Calculations on Cu7Ag16NaP8S32 (I-4) with r2SCANh yield a calculated band-gap energy (incl. SOC) of 2.21 eV, a crystal density of 4.44 g/cm^3 and an E_compound − E_competing phases of 17 meV per atom.

With r2SCAN, we obtain for Mn6GeSi (C2/m) a mean atomic volume of 13 Å³ per atom.

Calculations on α-Sc with r2SCAN yield a crystal density of 2.99 g/cm^3, an E_compound − E_competing phases of 0 meV per atom, a cohesion energy of 4.03 eV per atom and a density of states at the Fermi level of 0.84 per eV per atom. As measured, it has a density of 2.99 g/cm³ (hexagonal, 298 K) and a cohesive energy of 3.9 eV per atom (0 K).

Calculations on Ni2PtB (nickel platinum boride) (Pnma) with r2SCAN yield a modulus of rigidity (G) of 69 GPa and a Young's modulus of 190 GPa.

With r2SCAN, we obtain for a (10-10)-oriented Hf2AsP surface (P63/mmc) (remark: on (10−10), N next to Hf, H to As and Hf) a dissociation barrier of adsorbed NH3 (r2SCAN) of 1.11 eV and a r2SCAN transition-state energy for NH3 dissociation of -0.201 eV.

Calculations on interstitial B in Zn2SiO4-IV with r2SCAN (remark: may include the filling of a band, with the framework broken) yield a B–host binding energy for a single guest atom of -2.78 eV.

With r2SCAN+U+rVV10, we obtain for a (11-3)-oriented surface of LaVO3 (lanthanum vanadium oxide) (Pnma) a VBM depth below vacuum of 4.1 eV.

Calculations on a (101)-oriented surface of Nb3W2B6 (niobium tungsten boride) (Cmmm) with r2SCAN yield a vacuum work function of 4.4 eV.

Calculations on Zn2SeS (P-4m2) with r2SCAN yield a donor level depth EC − ED (hydrogenic model) of 29.1 meV, a donor Bohr radius of 27.3 Å and a total (electronic + ionic) dielectric constant ε0 for screening of a point charge of 9.0.

With r2SCAN, we obtain for VFeAs2 (Pbcn) a mean atomic volume of 15 Å³ per atom.

Calculations on the Li-Gd compound LiGd5 (Pmma) with r2SCAN yield a compression modulus of 32 GPa.

With HSE06, we obtain for MgCd2Se3 (Cmc21) a calculated Eg of 2.3 eV.

With LDA, we obtain for Ta11VN12 (tantalum vanadium nitride) (R32) a ΔEf of -1.5 eV per atom.

Calculations on a (031)-oriented β-SbBr3 surface with r2SCAN+rVV10 yield a surface formation energy of 0.2 J m-2.

Calculations on TlBS2 (R-3m) with r2SCAN+rVV10 yield a ΔEf of -0.6 eV per atom.

With r2SCAN, we obtain for Ba7Sb3O2 (I4/mmm) a ΔEf of -1.8 eV per atom.

With HSE06, we obtain for zircon-type VHoO4 (remark: 4f levels left out) a calculated minimum vertical gap between the valence and conduction bands of 4.48 eV and a calculated band-gap energy (incl. SOC) of 4.47 eV. Experimentally, VHoO4 (I41/amd) has a band gap of 3.79 eV (optical absorption).

Calculations on inverse spinel MgGa2O4 (Imma) (ion: O, by: vacancy, directions: 1) with a learned potential (on structures that it relaxed and DFT didn't) yield a MLIP migration energy for vacancy-mediated O diffusion along the most favorable pathway of 1.31 eV.

Calculations on Sr6ScCrB6O18 (R-3) with HSE06 yield a ΔEf of -2.9 eV per atom.

With r2SCAN, we obtain for the (021) surface of Y3Cu5 (Cmcm) a vacuum work function of 3.2 eV.

Calculations on a (311)-oriented surface of Zr2TiO6 (zirconium titanium oxide) (Pbcn) with r2SCAN+rVV10 yield a surface formation energy of 1.4 J m-2.

Calculations on Ba3La8AuF32 (barium lanthanum gold fluoride) (P1) with PBE0 (remark: the magnetic order is undecided) yield a net magnetic moment μ of 0.0 μB per atom.

With r2SCAN, we obtain for the Ca-Zr-Pd compound CaZrPd2 (P4/mmm) a compression modulus of 83 GPa.

Calculations on the (30-31) surface of LuAgGe (P-62m) with r2SCAN yield a surface formation energy of 1.4 J m-2.

With r2SCAN, we obtain for PrLu31O64 (Cm) a crystal density of 9.35 g/cm^3 and an E_compound − E_competing phases of 28 meV per atom.

With r2SCAN+rVV10, we obtain for the Sr-Cd-Bi compound Sr2CdBi2 (Cmc21) a ΔEf of -0.9 eV per atom.

Calculations on Ba3Hf2O7 (barium hafnium oxide) (I4/mmm) with r2SCAN yield a compression modulus of 135 GPa.

Calculations on Ag2HgSnS4 (Pmn21) with HSE06 yield a calculated minimum vertical gap between the valence and conduction bands of 1.03 eV and a calculated band-gap energy (incl. SOC) of 1.02 eV. Experimentally, it has a band gap of 1.32 eV (wurtzite-stannite).

With LDA, we obtain for SrGa2Ge2O8 (C2/c) (compare: structure) a LDA equilibrium volume of 14.47 Å³ per atom and a LDA formation energy of -2.264 eV per atom. As measured, SrGa2Ge2O8 (P21/c) has a volume of 14.67 Å³/atom (diffraction).

With HSEsol, we obtain for Ga2SnTe (gallium tin telluride) (I-42d) a ΔEf of -0.2 eV per atom.

With the study of a defect (r2SCAN, against HSE06's band edges), we obtain for a Li-for-Mg substitution in CdMgGe2P4 (I-4) a ΔEf of the defect at midgap under optimal growth conditions for its formation of 0.52 eV and a defect formation energy E_f (most stable site, EF at mid-gap, growth conditions favoring the defect) of 0.52 eV.

With r2SCAN, we obtain for the Cu-Hf-Sn compound Cu2HfSn (P63/mmc) a crystal density of 10.67 g/cm^3, an E_compound − E_competing phases of -4 meV per atom, a cohesion energy of 4.58 eV per atom and a density of states at the Fermi level of 0.20 per eV per atom.